Calculated properties

Within spin-polarised G0W0@HSE06, triclinic Li4NbO5 (#2) (start: HSE06) is found to have a HSE06+G0W0 offset of the lowest empty d level above the conduction band minimum of 3.99 eV.
MgRu (P21) was studied in r2SCAN, where its ΔH_f equals -0.07 eV per atom.
CaF2 (I41/amd) was studied in r2SCAN, where its ΔH_f equals -4.13 eV per atom. Experimentally, CaF2 (Fm-3m) has a formation enthalpy of -1220 kJ/mol (298 K).
triclinic Cr2Mo2Te5 (#2) was studied in r2SCAN+rVV10, where its ΔH_f equals -0.28 eV per atom.
monoclinic LiMnO2 (#15) was studied in r2SCAN+U, where its density ρ equals 4.22 g cm⁻³. In the lab, LiMnO2 (orthorhombic, Pmmn) shows a density of 4.2 g/cm³.
triclinic Bi6RuO12 (#2) was studied in r2SCAN, where its shear modulus of elasticity equals 25 GPa and its Young's modulus of elasticity equals 68 GPa.
Within r2SCAN+rVV10, hexagonal MoCrRh6 (#187) is found to have a net magnetic moment μ of 0.00 μB/atom.
monoclinic Mg2Ga2O5 (#10) was studied in r2SCAN, where its ΔH_f equals -2.49 eV per atom.
hexagonal La2Mn3Pd9P4Te3 (#174) was studied in PBEsol, where its maximum atomic magnetic moment μ_max equals 3.69 Bohr magnetons, its saturation magnetization equals 0.00 T, its absolute spin polarisation at the Fermi level equals 0.00 % and its energy gain of the FM state over the most stable alternative spin configuration equals -64 meV per magnetic atom.
Within r2SCAN+rVV10, a (1 1 0)-oriented tetragonal AgCuZnGeTe4 surface (#82) is found to have a γ_surf of 0.49 J/m^2.
triclinic CuAgBi (#2) was studied in r2SCAN+rVV10, where its ΔH_f equals 0.05 eV per atom.
Within r2SCAN, tetragonal SrCuIn5 (#107) is found to have a ΔH_f of -0.30 eV per atom.
Within r2SCAN, rhombohedral Tl5Si2 (#166) is found to have a net magnetic moment μ of 0.00 μB/atom.
orthorhombic BaCr2Te4 (#62) was studied in r2SCAN+rVV10 (remark: the magnetic order is undecided), where its net magnetic moment μ equals 0.86 μB/atom.
a (11-20)-oriented trigonal Cr2Se3 surface (#163) was studied in r2SCAN, where its γ_surf equals 0.78 J/m^2.
Within HSE06, rhombohedral Ba2YBiO6 (#148) is found to have a calculated band gap of 3.89 eV.
monoclinic Cu2CdGeTeSe3 (#8) was studied in HSE06, where its calculated E_g^dir equals 0.79 eV.
Within r2SCAN, orthorhombic Co5Si3 (#65) is found to have a maximum atomic magnetic moment μ_max of 1.20 Bohr magnetons, a saturation magnetization of 0.00 T, an absolute spin polarisation at the Fermi level of 0.00 % and an energy gain of the FM state over the most stable alternative spin configuration of -16.4 meV per magnetic atom.
Within r2SCAN, tetragonal Na2RaSiO4 (#121) is found to have a shear modulus of elasticity of 35 GPa and a Young's modulus of elasticity of 92 GPa.
tetragonal MgRuO4 (#109) was studied in r2SCAN (remark: the magnetic order is undecided), where its maximum atomic magnetic moment μ_max equals 0.90 Bohr magnetons, its saturation magnetization equals 0.36 T and its energy gain of the FM state over the most stable alternative spin configuration equals 1 meV per magnetic atom.
Within r2SCAN+rVV10, YMg2O2(PO4) (P212121) is found to have a net magnetic moment μ of 0.00 μB/atom.
Within r2SCANh, orthorhombic LiGaO2 (#33) is found to have an atomic volume of 10.6 Å³/atom. As measured, it has a volume of 10.75 Å³/atom (diffraction).
antiperovskite MgNi3C was studied in PBEsol, where its bulk modulus equals 194 GPa. In experiments on it, the bulk modulus is 156.9 GPa (powder, synchrotron XRD in a diamond anvil cell to 32 GPa).
Within r2SCAN+rVV10, monoclinic Mn2CrSbS6 (#9) is found to have an atomic volume of 20.3 Å³/atom.
Within r2SCAN, orthorhombic TaCoSi2 (#62) is found to have a net magnetic moment μ of 0.11 μB/atom.
monoclinic RhSbTeO6 (#14) was studied in r2SCAN+rVV10, where its ΔH_f equals -1.23 eV per atom.
Within r2SCAN, Fe3B4 (Immm) is found to have a density ρ of 6.46 g cm⁻³, a signed distance to the hull of all other phases (positive above) of 72 meV per atom, a cohesive energy E_c of 5.69 eV per atom and a density of states at the Fermi level of 0.26 per eV per atom.
tetragonal Fe5Si3 (#140) was studied in r2SCAN, where its ΔH_f equals -0.24 eV per atom. Experiment gives Fe5Si3 (P63/mcm) a formation enthalpy of -245 kJ/mol (298 K).
Within r2SCAN, orthorhombic BaHfAl (#59) is found to have a calculated band gap of 0.00 eV.
Within r2SCAN, ScMgNi5 (R3) is found to have a ΔH_f of -0.30 eV per atom.
tetragonal Ba2Sr2BeO5 (#121) was studied in r2SCAN, where its atomic volume equals 16.9 Å³/atom.
monoclinic MnAlSi2 (#12) was studied in r2SCAN, where its atomic volume equals 16.1 Å³/atom.